{"compound": "omega-phase titanium", "method": "DFT (LDA)", "atomic volume [A^3/atom]": 15.8, "expt.": "Ti (P63/mmc): volume = 17.66 Å³/atom (diffraction)"}
{"compound": "lanthanum aluminum germanide (LaAlGe)", "space_group": "I41md", "method": "revPBE+D3(BJ)", "atomic volume [A^3/atom]": 22.5, "expt.": "volume = 23.23 Å³/atom (diffraction)"}